Computed values

According to r2SCAN+rVV10, tetragonal Cu₂SrGe₂ [I4/mmm] has a bulk elastic modulus of 84 GPa.
At the DFT-PBEsol level, tetragonal Sn₄As₃Se [I4/mmm] shows a bulk elastic modulus of 68 GPa.
According to r2SCAN+U, rhombohedral VCrFe₂O₆ [R3] has a bulk elastic modulus of 220 GPa.
At the DFT-r2SCAN level, triclinic V₂HfPbO₈ [P1̄] shows a bulk elastic modulus of 100 GPa.
According to r2SCAN+rVV10, RbVCl6 [C2/c] has a bulk elastic modulus of 18 GPa.
According to DFT-r2SCAN, tetragonal ordered Hg₀.₅Zn₀.₅S [I4̄2d] has a bulk elastic modulus of 68 GPa.
According to r2SCAN+D4, orthorhombic antimony(III) oxide fluoride [P2₁2₁2₁] has a bulk elastic modulus of 16 GPa.
At the DFT-r2SCAN level, tetragonal Sn₆ZnMg₅Sb₁₂ [I4̄] shows a bulk elastic modulus of 42 GPa.
According to r2SCAN+rVV10, tetragonal Bi₄Sc₅Te [I4/m] has a bulk elastic modulus of 67 GPa.
At the DFT-r2SCAN level, TbCuS2 [P21/c] shows a bulk elastic modulus of 88 GPa.
At the r2SCAN+rVV10 level, orthorhombic BeRbP [Pnma] shows a bulk elastic modulus of 31 GPa.
According to r2SCAN+rVV10, monoclinic W₂SmTlO₈ [C2/c] has a bulk elastic modulus of 112 GPa.
According to DFT-r2SCAN, moganite (SiO2) [C2/c] has a bulk elastic modulus of 26 GPa. As measured, SiO2 (rutile type, P42/mnm) has a bulk modulus of 306 GPa (single crystal, Brillouin scattering).
According to r2SCAN+U, Na4Li2Fe3(PO4)4 [P-1] has a bulk elastic modulus of 79 GPa.
At the DFT-r2SCAN level, MgCd2ZnSb4 [Pc] shows a bulk elastic modulus of 46 GPa.
According to DFT-r2SCAN, LiMnCuAl [F-43m] has a bulk elastic modulus of 92 GPa.
At the DFT-r2SCAN level, monoclinic UPdS₂ [P2₁/c] shows a bulk elastic modulus of 84 GPa.
According to DFT-PBEsol, rhombohedral Sc₂NbMo₂C₄H [R3m] has a bulk elastic modulus of 244 GPa.
According to DFT-r2SCAN, Co6Al5Si [Cmmm] has a bulk elastic modulus of 193 GPa.
According to DFT-r2SCAN, tetragonal V₃Cu₂AgSr₂O₁₂ [I4₁/a] has a bulk elastic modulus of 96 GPa.
According to DFT-r2SCAN, rhombohedral V₂NH [R3̄m] has a bulk elastic modulus of 272 GPa.
According to r2SCAN+rVV10, triclinic Ca₃SiO₄Br₂ [P1̄] has a bulk elastic modulus of 58 GPa.
According to r2SCAN+U, SrV2O4 [C2221] has a bulk elastic modulus of 167 GPa.
At the DFT-r2SCAN level, tetragonal tantalum(IV) oxide [I4₁/amd] shows a bulk elastic modulus of 218 GPa.